Computed values

[DFT (PBEsol)] In3As2Sb [P3m1]: length of lattice vector a = 4.398 Å, cell parameter along the c axis = 21.71 Å, density = 5.625 g/cm3, average nearest-neighbor distance ⟨dNN⟩ = 2.678 Å
[DFT (PBE)] ordered Ta2.5Nb2.5Si3 [I-4, no. 82], (001) biaxial strain, ε = +0.8%: length of lattice vector a = 6.629 Å, cell parameter along the c axis = 11.85 Å, density = 9.805 g/cm3, average nearest-neighbor distance ⟨dNN⟩ = 2.583 Å, shortest Nb–neighbor distance in the first coordination shell = 2.599 Å, distance from niobium to the furthest atom in its first coordination sphere = 3.261 Å
[DFT (PBE)] Rb2WBr6 [Fm-3m, no. 225]: length of lattice vector a = 10.73 Å, density = 4.486 g/cm3, average nearest-neighbor distance ⟨dNN⟩ = 2.823 Å; vs measured: a = 10.489 Å (diffraction)
[DFT (PBE)] RuCo3Si8 [C2/m, no. 12]: length of lattice vector a = 12.72 Å, lattice constant b = 3.809 Å, cell parameter along the c axis = 6.708 Å, density = 5.189 g/cm3, average nearest-neighbor distance ⟨dNN⟩ = 2.326 Å, β angle of the conventional unit cell = 98.13 °
[DFT (PBE)] CsCl-type RuSi [Pm-3m]: length of lattice vector a = 2.936 Å, density = 8.472 g/cm3, average nearest-neighbor distance ⟨dNN⟩ = 2.543 Å; vs measured: a = 2.9 Å (α, CsCl type), density = 8.5 g/cm³ (β, B2)
[PBE+D3(BJ)] NbW3Se8 [Imm2, no. 44]: length of lattice vector a = 3.317 Å, lattice constant b = 25.32 Å, cell parameter along the c axis = 5.745 Å, density = 8.782 g/cm3, average nearest-neighbor distance ⟨dNN⟩ = 2.542 Å, shortest Se–neighbor distance in the first coordination shell = 2.532 Å
[DFT (PBEsol)] CoCuSi2 [Pmc21], +1.5% biaxial strain in the (001) plane: length of lattice vector a = 3.373 Å, lattice constant b = 5.742 Å, cell parameter along the c axis = 5.112 Å, density = 5.993 g/cm3, average nearest-neighbor distance ⟨dNN⟩ = 2.284 Å, shortest Co–neighbor distance in the first coordination shell = 2.248 Å
[DFT (PBEsol)] ScAlTe2H2 [Pmm2, no. 25], pressurized to 4 GPa: length of lattice vector a = 3.380 Å, lattice constant b = 3.874 Å, cell parameter along the c axis = 7.214 Å, density = 5.786 g/cm3, average nearest-neighbor distance ⟨dNN⟩ = 2.203 Å, shortest H–neighbor distance in the first coordination shell = 1.820 Å
[DFT (PBEsol)] BaTe2 [I4/mcm, no. 140], (001) biaxial strain, ε = +1%: length of lattice vector a = 7.137 Å, cell parameter along the c axis = 8.865 Å, density = 5.774 g/cm3, average nearest-neighbor distance ⟨dNN⟩ = 3.051 Å, shortest Te–neighbor distance in the first coordination shell = 2.806 Å, distance from tellurium to the furthest atom in its first coordination sphere = 2.806 Å; vs measured: unstrained BaTe2 (I4/mcm): a = 7.181, c = 8.898 Å (single crystal, single-crystal X-ray diffraction)
[DFT (PBE)] TiW4 [C2/m], -1.5% uniaxial strain along [010]: length of lattice vector a = 13.10 Å, lattice constant b = 4.421 Å, cell parameter along the c axis = 2.791 Å, density = 16.26 g/cm3, average nearest-neighbor distance ⟨dNN⟩ = 2.712 Å, shortest Ti–neighbor distance in the first coordination shell = 2.736 Å
[DFT (PBEsol)] Ga3AlAs4 [R3m], -1% uniaxial strain along [1-100]: length of lattice vector a = 3.979 Å, cell parameter along the c axis = 39.29 Å, density = 4.924 g/cm3, average nearest-neighbor distance ⟨dNN⟩ = 2.442 Å, shortest Ga–neighbor distance in the first coordination shell = 2.441 Å, distance from gallium to the furthest atom in its first coordination sphere = 2.454 Å
[DFT (PBEsol)] ordered Ga0.25Al0.75Sb [Pmm2, no. 25], pressurized to 2 GPa: length of lattice vector a = 4.155 Å, lattice constant b = 5.650 Å, cell parameter along the c axis = 8.932 Å, density = 5.051 g/cm3, average nearest-neighbor distance ⟨dNN⟩ = 2.690 Å, shortest Al–neighbor distance in the first coordination shell = 2.688 Å
[PBE+D3(BJ)] MoSeS [P-3m1, no. 164], (0001) biaxial strain, ε = +3.6%: length of lattice vector a = 3.327 Å, cell parameter along the c axis = 12.25 Å, density = 5.852 g/cm3, average nearest-neighbor distance ⟨dNN⟩ = 2.471 Å, shortest Se–neighbor distance in the first coordination shell = 2.546 Å, distance from selenium to the furthest atom in its first coordination sphere = 2.546 Å
[PBE+D3(BJ)] TiPt2Se6 [P-3m1], -1.2% biaxial strain in the (0001) plane: length of lattice vector a = 3.643 Å, cell parameter along the c axis = 15.87 Å, density = 8.302 g/cm3, average nearest-neighbor distance ⟨dNN⟩ = 2.525 Å, shortest Ti–neighbor distance in the first coordination shell = 2.578 Å, distance from titanium to the furthest atom in its first coordination sphere = 2.578 Å
[DFT (PBEsol)] Pt3PdZn4 [Pmm2, no. 25], (001) biaxial strain, ε = +0.75%: length of lattice vector a = 3.849 Å, lattice constant b = 3.979 Å, cell parameter along the c axis = 7.409 Å, density = 13.95 g/cm3, average nearest-neighbor distance ⟨dNN⟩ = 2.612 Å, shortest Pd–neighbor distance in the first coordination shell = 2.595 Å
[DFT (PBE)] 2H-ScCuO2, pressurized to 3 GPa: length of lattice vector a = 3.218 Å, cell parameter along the c axis = 11.43 Å, density = 4.552 g/cm3, average nearest-neighbor distance ⟨dNN⟩ = 1.906 Å, average distance from the Sc site to its 6 nearest neighbors = 2.121 Å; vs measured: ScCuO2 (P63/mmc) at ambient pressure: a = 3.216, c = 11.408 Å (50 K, diffraction)
[DFT (PBEsol)] BiSbO4 [P-1, no. 2], pressurized to 5 GPa: length of lattice vector a = 5.510 Å, lattice constant b = 7.537 Å, cell parameter along the c axis = 7.644 Å, density = 8.442 g/cm3, average nearest-neighbor distance ⟨dNN⟩ = 2.021 Å
[DFT (PBE)] TiVGe4 [F222, no. 22]: length of lattice vector a = 4.984 Å, lattice constant b = 8.554 Å, cell parameter along the c axis = 8.724 Å, density = 6.954 g/cm3, average nearest-neighbor distance ⟨dNN⟩ = 2.608 Å, shortest Ti–neighbor distance in the first coordination shell = 2.606 Å
[DFT (PBEsol)] ordered CsSnBr1.5I1.5 [Cmmm, no. 65], uniaxial [100] strain of -1%: length of lattice vector a = 11.84 Å, lattice constant b = 12.36 Å, cell parameter along the c axis = 5.744 Å, density = 4.439 g/cm3, average nearest-neighbor distance ⟨dNN⟩ = 3.128 Å, shortest Cs–neighbor distance in the first coordination shell = 3.834 Å
[DFT (PBEsol)] CuIn5Se8 [P-42m, no. 111], (001) biaxial strain, ε = -1%: length of lattice vector a = 5.694 Å, cell parameter along the c axis = 11.55 Å, density = 5.627 g/cm3, average nearest-neighbor distance ⟨dNN⟩ = 2.524 Å, shortest Cu–neighbor distance in the first coordination shell = 2.414 Å, distance from copper to the furthest atom in its first coordination sphere = 2.414 Å
[DFT (PBE)] elpasolite Rb2KCrF6: length of lattice vector a = 8.964 Å, density = 3.468 g/cm3, average nearest-neighbor distance ⟨dNN⟩ = 2.245 Å; vs measured: a = 8.817 Å (diffraction)
[DFT (LDA)] AuSn4 [Ccce, no. 68]: length of lattice vector a = 6.498 Å, lattice constant b = 11.67 Å, cell parameter along the c axis = 6.395 Å, density = 9.202 g/cm3, average nearest-neighbor distance ⟨dNN⟩ = 2.838 Å, shortest Au–neighbor distance in the first coordination shell = 2.838 Å; vs measured: a = 6.516 Å (298 K, Bond X-ray diffractometry, on the paper's own axes); AuSn4 (η, PtSn4 type, Aea2): density = 9.2 g/cm³
[DFT (r2SCAN)] Mg2Zn5O7 [R3m], at 12 GPa: length of lattice vector a = 3.151 Å, cell parameter along the c axis = 53.93 Å, density = 5.238 g/cm3, average nearest-neighbor distance ⟨dNN⟩ = 1.926 Å, shortest O–neighbor distance in the first coordination shell = 1.915 Å, distance from oxygen to the furthest atom in its first coordination sphere = 1.935 Å
[DFT (r2SCAN)] HfZr3CN3 [R3m, no. 160], uniaxial [1-100] strain of +0.5%: length of lattice vector a = 3.264 Å, cell parameter along the c axis = 31.89 Å, density = 8.594 g/cm3, average nearest-neighbor distance ⟨dNN⟩ = 2.277 Å, shortest C–neighbor distance in the first coordination shell = 2.292 Å, distance from carbon to the furthest atom in its first coordination sphere = 2.305 Å
[DFT (PBE)] defect chalcopyrite HgIn2Se4, (001) biaxial strain, ε = +0.75%: length of lattice vector a = 6.063 Å, cell parameter along the c axis = 11.71 Å, density = 5.753 g/cm3, average nearest-neighbor distance ⟨dNN⟩ = 2.655 Å, shortest In–neighbor distance in the first coordination shell = 2.644 Å, distance from indium to the furthest atom in its first coordination sphere = 2.644 Å; vs measured: unstrained HgIn2Se4 (I-4): a = 5.76, c = 11.8 Å; unstrained HgIn2Se4 (defect chalcopyrite, I-4): density = 6.3 g/cm³
[DFT (PBE)] Mg3YFeZn [Cmmm, no. 65]: length of lattice vector a = 12.67 Å, lattice constant b = 19.46 Å, cell parameter along the c axis = 3.992 Å
[DFT (PBE)] Sr2CoWS6 [Fm-3m, no. 225], pressurized to 2 GPa: length of lattice vector a = 9.330 Å, density = 4.992 g/cm3, average nearest-neighbor distance ⟨dNN⟩ = 2.505 Å, shortest S–neighbor distance in the first coordination shell = 2.298 Å, distance from sulfur to the furthest atom in its first coordination sphere = 2.367 Å, relative volume variation = -2.604 %
[DFT (PBEsol)] ordered Ga0.125Al0.875As0.5Sb0.5 [Cm, no. 8], (100) biaxial strain, ε = -1.5%: length of lattice vector a = 28.56 Å, lattice constant b = 4.116 Å, cell parameter along the c axis = 7.114 Å, density = 4.284 g/cm3, average nearest-neighbor distance ⟨dNN⟩ = 2.495 Å, shortest As–neighbor distance in the first coordination shell = 2.440 Å
[DFT (PBEsol)] Zn2CrGe2 [Imm2, no. 44]: length of lattice vector a = 4.070 Å, lattice constant b = 5.545 Å, cell parameter along the c axis = 7.141 Å, density = 6.759 g/cm3, average nearest-neighbor distance ⟨dNN⟩ = 2.430 Å
[DFT (PBEsol)] BaSrZr2O6 [Pmm2], at 3 GPa: length of lattice vector a = 4.134 Å, lattice constant b = 8.266 Å, cell parameter along the c axis = 4.134 Å, density = 5.919 g/cm3, average nearest-neighbor distance ⟨dNN⟩ = 2.227 Å, average distance from the Zr site to its 6 nearest neighbors = 2.067 Å
[DFT (LDA)] Sn5Ge2Si5 [P3m1, no. 156]: length of lattice vector a = 4.124 Å, cell parameter along the c axis = 20.66 Å, density = 4.798 g/cm3, average nearest-neighbor distance ⟨dNN⟩ = 2.505 Å
[DFT (PBEsol)] ordered Zr0.5Ti0.5Si [Pmn2_1, no. 31], uniaxial [001] strain of -3%: length of lattice vector a = 3.721 Å, lattice constant b = 6.760 Å, cell parameter along the c axis = 4.986 Å, density = 5.170 g/cm3, average nearest-neighbor distance ⟨dNN⟩ = 2.508 Å, shortest Zr–neighbor distance in the first coordination shell = 2.634 Å